Compound	Space group	Method	Result	measured
Ti3Ru3AsP2	Cm	r²SCAN+rVV10	volume 13.9 Å³/atom	-
ordered Ta₀.₂₅Nb₀.₇₅C	Cmmm	r2SCAN	calculated band gap 0.00 eV	-
rutile O₂Pd	-	r2SCAN	density 7.16 g/cm³; energy above competing phases 47 meV/atom; cohesive energy 3.66 eV/atom; states at Fermi level 0.64 per eV per atom	density = 7.44 g/cm³ (rutile, powder, pycnometric)
Zr2B2N	R-3m	r2SCAN	phonon-limited resistivity at 300 K along the best direction in r2SCAN 12.08 μΩ cm; ratio of the highest to the lowest resistivity by direction in r2SCAN 1.06; phonon-limited resistivity at 77 K by Ziman's formula 0.82 μΩ cm; rise of the phonon-limited resistivity with temperature at 300 K in r2SCAN 0.470 % per K; Drude lifetime of the electrons at 300 K in r2SCAN 11.3 fs; plasma energy in r2SCAN 5.88 eV	-
B₃Ba₂CIrOs₃	Pmm2	r2SCAN	energy of formation -0.22 eV/atom	-
BiNaS₂	R3̄m	r2SCAN	net moment 0.00 μB/atom	-
In2SbP	I-42d	perturbation theory (r²SCAN)	electronic permittivity, as AMSET was given it 12.4	-
Li₂Mg₂S₃	R3̄m	r²SCAN+rVV10	calculated band gap 4.12 eV	-
(101) Ag₆O₈SSi surface	I4₁/amd	r²SCAN+rVV10	ionization energy 5.87 eV	-
WTeI	F-43m	r²SCAN+rVV10	density 8.99 g/cm³; energy above competing phases 133 meV/atom; cohesive energy 4.15 eV/atom	-
Bi₈Sb	P3̄m1	r²SCAN+rVV10	bulk modulus 55 GPa	-
cinnabar HgTe	-	r2SCAN	volume 32.7 Å³/atom	HgTe (F-43m): volume = 33.85 Å³/atom (diffraction)